La2Na2SSe3 (space group P3m1, no. 156) by HSE => volume 28 Å³/atom
NbO7Sc2Si (space group Cm, no. 8) by TPSS (remark: doubtful: it includes the strain energy of another functional's geometry) => energy of formation -3.0 eV/atom
Ba2NaSr (space group P4mm, no. 99) by HSE => density of states within about 0.2 eV of the Fermi level 1.020 states/eV per atom, mean Fermi velocity 2.875 10⁵ m/s
PtV (space group Cmmm, no. 65) by HSE => volume 14 Å³/atom; vs measured: PtV (P4/mmm): volume 14.08 Å³/atom (diffraction)